| Crystal | Symmetry | System | experiment | Functional | Volume per atom [A^3/atom] |
|---|---|---|---|---|---|
| rhombohedral IrLa$_{6}$O$_{12}$ | R$\bar{3}$ | (0001) biaxial strain, ε = +1% | - | PBEsol | 15.8 |
| monoclinic C$_{8}$H$_{18}$N$_{2}$O$_{4}$ | C2/m | 6 GPa | C8H18N2O4 (C2/m) at ambient pressure: volume = 8.38 Å³/atom (298 K, diffraction) | r²SCAN+D3(BJ) | 6.5 |
| triclinic Au$_{2}$SnH$_{8}$ | P$\bar{1}$ | - | - | r²SCAN+D3(BJ) | 11.1 |
| orthorhombic Ge$_{2}$Si$_{2}$C | Imm2 | - | - | GFN1-xTB (tight binding) | 18.4 |